{"formula": "Mg2BaP2O8", "sg": "P-3", "xc": "PBEsol", "formation energy [eV per atom]": -2.81}
{"formula": "rock-salt AlN", "case": "-1.2% (001) biaxial strain", "measured": "AlN (F-43m): smallest direct gap 5.93 eV (film, spectroscopic ellipsometry)", "xc": "HISS", "computed smallest direct gap [eV]": 8.523}
{"formula": "Zn2BeMgO4", "sg": "I-42m", "xc": "HSE06", "computed smallest direct gap [eV]": 3.964}
{"formula": "Mo4TaNb", "sg": "Cmmm", "xc": "PET-OMat-S (machine-learned potential)", "remark": "without LO-TO splitting", "highest zone-center phonon [cm⁻¹]": 258}
{"formula": "PbTe3", "sg": "P4/mmm", "xc": "MS-PBEl", "formation energy [eV per atom]": -0.14}
{"formula": "CaZnSe2", "sg": "R-3m", "xc": "SevenNet-l3i5 (machine-learned potential)", "elastic constant C11 [GPa]": 78.23, "elastic constant C12 [GPa]": 60.12, "elastic constant C13 [GPa]": 38.42, "elastic constant C33 [GPa]": 114.3, "elastic constant C44 [GPa]": 10.80}
{"formula": "Sc6InBi2S3", "sg": "C2/m", "xc": "PBEsol", "lowest optical phonon at the zone centre (negative if imaginary) [cm⁻¹]": 41.62}
{"formula": "MoCd4", "sg": "Im-3m", "xc": "MACE-MPA-0 (machine-learned potential)", "shear modulus (Hill average) [GPa]": 22.26, "Young's modulus (Hill average) [GPa]": 58.16, "elastic constant C11 [GPa]": 60.78, "elastic constant C12 [GPa]": 44.84, "elastic constant C44 [GPa]": 42.90, "Poisson's ratio (Hill average)": 0.307}
{"formula": "NaSr2InI2Br4", "sg": "P1", "xc": "r2SCAN", "volume [Å³ per atom]": 39.5}
{"formula": "MoWS4", "sg": "P-6m2", "case": "uniaxial ε_[11-20] = -3%, ε⊥ = 0", "xc": "PET-OMAD-S+D3(BJ) (machine-learned potential)", "energy relative to the unstrained cell [meV/atom]": 12.29, "uniaxial stress, positive in tension [GPa]": -8.319}
{"formula": "Mg2SeTe", "sg": "P3m1", "case": "4.5 GPa", "xc": "SCAN", "computed band gap [eV]": 2.58}
{"formula": "Hg7S2Se3Te2", "sg": "R3m", "case": "keeping the Cd7S2Se3Te2 lattice", "xc": "r2SCAN", "mean distance to the nearest neighbour [Å]": 2.635, "mean distance from the Hg site to its 4 nearest neighbours [Å]": 2.681}
{"formula": "W2V2CN3", "sg": "Pmm2", "xc": "PET-OMAD-S (machine-learned potential)", "remark": "without LO-TO splitting", "highest zone-center phonon [cm⁻¹]": 647}
{"formula": "AgPtLa2", "sg": "P4/mmm", "xc": "TM", "volume [Å³ per atom]": 25.2}
{"formula": "Mn2CaAs2", "sg": "P-3m1", "case": "+3% (0001) biaxial strain", "xc": "PBEsol", "remark": "not the ground state; without LO-TO splitting", "highest zone-center phonon [cm⁻¹]": 284}
{"formula": "A15 PtNb3", "xc": "r2SCAN", "density of states within about 0.4 eV of the Fermi level [states/eV per atom]": 1.068, "shear modulus (Hill average) [GPa]": 90.74, "Young's modulus (Hill average) [GPa]": 239.0, "elastic constant C11 [GPa]": 402.8, "elastic constant C12 [GPa]": 125.2, "elastic constant C44 [GPa]": 67.83}